- Nb₃B₄ (#71): PBEsol V/N 10.3 Å3/atom; vs experiment: volume 10.97 Å³/atom (diffraction)
- beta′-MoO₃ (#14): CHGNet 0.3.0 (machine-learned potential) (remark: doubtful) V/N 14.8 Å3/atom; vs experiment: volume 13.18 Å³/atom (diffraction)
- Zr₂Ta₂AgAu (#99): PBEsol V/N 18.6 Å3/atom
- Ti₃SnC (#221): PBEsol V/N 14.8 Å3/atom